DFT results

cubic cadmium(II) telluride | LDA | calculated VBM–CBM gap 0.61 eV; vs lab value: band gap = 1.45 eV (298 K)
Ga2AlPSb2 (space group #119) | GW (G₀W₀@PBE) | calculated VBM–CBM gap 1.10 eV
zinc-blende ZnSe (space group #216) | PBEsol | calculated VBM–CBM gap 1.24 eV; vs lab value: band gap = 2.67 eV (300 K, direct)
zinc-blende aluminium arsenide (space group #216) | revPBE | calculated VBM–CBM gap 1.57 eV; vs lab value: band gap = 2.17 eV (298 K)
LiCdN (space group #216), on the lattice of LiZnN | B3LYP | calculated VBM–CBM gap 1.43 eV
PbAg2S2 (space group #164), on the lattice of BaAg2S2 | HSE06 (remark: doubtful: the step to a band edge, which was taken from another method's bands, may not hold here) | calculated VBM–CBM gap 1.06 eV
MgGeN2 (space group R3m), -2.4% biaxial strain in the (0001) plane | PBE | calculated VBM–CBM gap 0.24 eV; vs lab value: MgGeN2 (Pna21): band gap = 4.28 eV (film, optical transmittance)
ScGaN2 (space group P3m1), +1.5% biaxial strain in the (0001) plane | HSE06 | calculated VBM–CBM gap 3.14 eV
Li2O (dilithium oxide) (space group #225), at 2.5 GPa | PBE0@PBE | calculated VBM–CBM gap 7.41 eV; vs lab value: Li2O (Fm-3m) at ambient pressure: band gap = 8.0 eV (single crystal)
BSb (space group F-43m) | PBEsol | calculated VBM–CBM gap 0.65 eV
hexagonal La2O3 (space group P-3m1), -1.2% uniaxial strain along [0001] | WC | calculated VBM–CBM gap 3.74 eV; vs lab value: unstrained La2O3 (P-3m1): band gap = 6.0 eV (approximate)
B2NAs (space group #115), -2% biaxial strain in the (001) plane | r²SCAN (remark: doubtful: the gap is so narrow that the bands may be crossed or inverted) | calculated VBM–CBM gap 0.10 eV
L12 ScGa3 (space group Pm-3m) | LDA (VWN) | calculated VBM–CBM gap 0.00 eV; vs lab value: band gap = 0 eV (a metal, no gap)
WMoC (space group #109) | PBEsol | calculated VBM–CBM gap 0.00 eV
NaNCS (space group #160) | RPBE | calculated VBM–CBM gap 3.96 eV
cubic disilver oxide (space group #224) | r2SCAN+D3(BJ) | calculated VBM–CBM gap 0.24 eV; vs lab value: band gap = 1.2 eV